First-principles data

* Ba₃Sn₂ in P4₃2₁2: r²SCAN lattice thermal conductivity in its best direction at 300 K by the Boltzmann equation in r2SCAN 0.72 W/(m K), share of the lattice thermal conductivity in r2SCAN at 300 K that is left in grains of 50 nm 72.7 %
* NaH3Se2O6 in P21/c: r2SCAN+rVV10 density 3.39 g/cm³, energy above competing phases 27 meV/atom, cohesive energy 3.64 eV/atom [experimental value: density 3.2 g/cm³ (298 K, directly measured density)]
* LiGaTeS in I2₁2₁2₁: r²SCAN magnetic moment 0.00 μB/atom
* Mg₅Sn₂ in P4₂/mnm: r2SCAN+rVV10 volume 24.3 Å³/atom
* Cs₂P₂S₆ in Immm, temperature: 900, bands: hse06, doping: 19: Boltzmann transport at a constant relaxation time (r2SCAN's bands fitted to HSE06's, with spin-orbit coupling) Seebeck coefficient with 10¹⁹ electrons per cm³ at 900 K from the bands alone -518 μV/K, conductivity mass with 10¹⁹ electrons per cm³ at 900 K 1.81 mₑ, complexity factor with 10¹⁹ electrons per cm³ at 900 K 1.0, peak power factor with electrons at 900 K for 10 fs 23.2 μW/(cm K²), peak power factor with electrons at 900 K for 10 fs along the best axis 40.6 μW/(cm K²), ratio of the best axis's peak power factor with electrons at 900 K to the worst axis's at that doping 4.1
* La₃AsO in Pm3̄m: r2SCAN+rVV10 volume 23.7 Å³/atom
* Ge₂TeS₂ in Cc, temperature: 600, bands: hse06, carriers: holes, doping: 19: r2SCAN's bands fitted to HSE06's (without spin-orbit coupling) band gap of the bands used, in HSE06 1.89 eV
* Cu₂BeGeS₄ in I4̄: r2SCANh computed band gap 2.09 eV
* ZrNb₅C₄ in C2/m: anisotropic Eliashberg theory in r2SCAN superconducting temperature by anisotropic Eliashberg theory in r2SCAN, with any correction for spin-orbit coupling 0.9 K
* Sc4AgCd3 in P4/mmm: r²SCAN volume 21.4 Å³/atom
* Al₂Te₄O₁₁ in Pc: HSE06, of the electrons alone, at long wavelengths refractive index 1.906, birefringence 0.041
* o-Zr₃N₄: r2SCAN+rVV10 volume 12.3 Å³/atom [experimental value: Zr3N4 (I-43d): volume 10.94 Å³/atom (diffraction)]
* PHS₂ (100) surface in Pna2₁: r²SCAN ionization potential 6.15 eV
* K₂Sb₄S₇ in C2/c: phonons at Γ and the response to a field (r2SCAN+rVV10) static permittivity, as AMSET was given it 16.6, polar phonon's effective energy 25 meV
* Ga8Te in I4/mmm: r²SCAN formation energy 0.22 eV/atom
* Sr₂GaGeN in P2₁/m, temperature: 300: Boltzmann equation in PET-MAD, on a structure that the potential relaxed and DFT didn't mean lattice thermal conductivity at 300 K by the Boltzmann equation in a learned potential 3.59 W/(m K), lattice thermal conductivity in its best direction at 300 K by the Boltzmann equation in a learned potential 5.26 W/(m K), lattice thermal conductivity in its worst direction at 300 K by the Boltzmann equation in a learned potential 2.17 W/(m K), ratio of the best direction's lattice thermal conductivity to the worst's at 300 K by the Boltzmann equation in a learned potential 2.42, mean lattice thermal conductivity with one isotope of each element at 300 K by the Boltzmann equation in a learned potential 3.65 W/(m K), mean width of the phonons, as a share of their frequency, at 300 K by the Boltzmann equation in a learned potential 1.83 %